Calculated properties

Task: estimate the r²SCAN result for a Co7Mn2Dy3(10-11) slab (#166).
Answer: WF 2.95 eV

Q: What does r²SCAN give for monoclinic TaInO4?
A: The V/N is 12.1 A^3/atom.
Experiment gives it a volume of 11.98 Å³/atom (diffraction).

Q: What does r²SCAN give for TiCr2 (Fd-3m)?
A: The formation energy is 0.08 eV/atom.

Q: What does rVV10 give for Th2GeI2 (#166)?
A: The V/N is 35.6 A^3/atom.

Q: What does HSE give for Nb2TiZnO8 (#8)?
A: The calculated direct gap E_g^dir is 3.77 eV and the calculated E_g (with SOC) is 3.77 eV.

Task: estimate the r²SCAN result for Co21Ge2B6 (#225).
Answer: largest atomic magnetic moment 2.09 μB, magnetization 1.03 T, spin polarization ratio at the Fermi energy (absolute value) 48 % and energy gain of the FM state over the most stable alternative spin configuration 26 meV per magnetic atom
As measured, it has a saturation moment per atom of 0.406 μB (Cr23C6 type).

Task: estimate the HSE result for In4Sb2O9 (Pbam).
Answer: calculated direct gap E_g^dir 3.45 eV

Task: estimate the r²SCAN+rVV10 result for MnGe2Se4 (C2/m).
Answer: V/N 24.7 A^3/atom